First-principles data

crystal & symmetry & system & method & remark & ΔE_f [eV per atom] & expt. \\
\hline
In3PSb2 & Imm2 & - & GGA-PBEsol & - & -0.1 & - \\
monoclinic scandia & No. 12 & - & GGA-PBEsol & - & -3.6 & Sc2O3 (Ia-3): formation enthalpy = -1906.7 kJ/mol (298 K) \\
cubic V12SnGeSi2 & No. 202 & - & GGA-PBEsol & - & -0.4 & - \\
vacancy-ordered double perovskite cesium hexachlorotungstate(IV) & No. 225 & - & MACE-MPA-0 (machine-learned potential) & - & -1.6 & formation enthalpy = -1446 kJ/mol, or -1.665 eV/atom (298 K, combustion calorimetry) \\
monoclinic Al4SiO8 & No. 12 & - & LDA & doubtful: it includes the strain energy of another functional's geometry & -3.3 & - \\
HfTi & C2/m & - & GGA-PBEsol & doubtful: it includes the strain energy of another functional's geometry & 0.0 & - \\
monoclinic Ti3ZrS8 & No. 10 & - & PBE+D3(BJ) & - & -1.5 & - \\
trigonal CaZn2Sb2 & No. 164 & - & LDA & - & -0.4 & - \\
hexagonal YNiAl & No. 189 & - & GGA-PBEsol & - & -0.6 & - \\
Fe2SnGe & P-6m2 & - & LAK & doubtful: it includes the strain energy of another functional's geometry & 0.3 & - \\
tetragonal FeCoPd & No. 107 & - & PET-OMat-S (machine-learned potential) & doubtful: it relaxed to a cell whose proportions differ from the given one's by over 8% & 0.0 & - \\
monoclinic Al3In5P2As2Sb4 & No. 8 & - & PBE+D3 & - & -0.2 & - \\
monoclinic LiSc2NbO6 & No. 6 & - & SevenNet-0 (machine-learned potential) & - & -3.0 & - \\
orthorhombic MnNi2Ge2 & No. 63 & - & GGA-PBE & - & -0.1 & - \\
hexagonal CaHgAs & No. 189 & - & GGA-PBEsol & - & -0.7 & - \\
TlInI2 & - & 2D form & GGA-PBEsol & doubtful: it includes the strain energy of another functional's geometry & -0.6 & - \\
trigonal NbSeTe & No. 164 & 2D form, 1 layer & PBE+rVV10L & doubtful: it includes the strain energy of another functional's geometry & -0.6 & - \\
orthorhombic Hf3Nb2C2N3 & No. 44 & - & GGA-PBE & doubtful: it includes the strain energy of another functional's geometry & -1.2 & - \\
monoclinic Hf2S3Se & No. 8 & - & PET-OMAD-S+D3(BJ) (machine-learned potential) & - & -1.6 & - \\
trigonal MoSSe & No. 164 & - & LDA & doubtful: it includes the strain energy of another functional's geometry & -0.9 & - \\
scheelite-type silver pertechnetate & No. 88 & - & MACE-MPA-0 (machine-learned potential) & - & -1.2 & - \\
monoclinic SnGeSe4 & No. 12 & 2D form, 1 layer & PBE+D3 & doubtful: it includes the strain energy of another functional's geometry & -0.1 & - \\
HfSn3S6Se2 & - & 2D form & GGA-PBEsol & - & -0.6 & - \\
rhombohedral ZrSeTe & No. 160 & 2D form, 1 layer & rSCAN & doubtful: it includes the strain energy of another functional's geometry & -1.2 & - \\
CdCuS2 & P3m1 & - & MACE-MPA-0 (machine-learned potential) & - & -0.3 & - \\
ferroelectric LiTaO3 & R3c & - & SevenNet-l3i5+D3(BJ) (machine-learned potential) & - & -2.8 & formation enthalpy = -1416 kJ/mol (rhombohedral, powder, 298 K, oxide melt solution calorimetry with thermochemical cycle) \\
C49 titanium disilicide & - & - & GGA-PBEsol & - & -0.7 & TiSi2 (orthorhombic, Fddd): formation enthalpy = -42.9 kcal/mol \\
Ge5Si2C5 & Pm & - & PET-OMat-S (machine-learned potential) & - & 0.5 & - \\
Fe2SbAsS2 & P-1 & - & GGA-PBEsol & - & -0.5 & - \\
hexagonal InGaAlAs3 & No. 186 & - & LDA & doubtful: it includes the strain energy of another functional's geometry & -0.3 & - \\
rhombohedral SbAs3 & No. 160 & - & LDA & - & 0.0 & - \\
Mo4S6TeSe & - & 2D form & PET-OMat-S (machine-learned potential) & - & -0.8 & - \\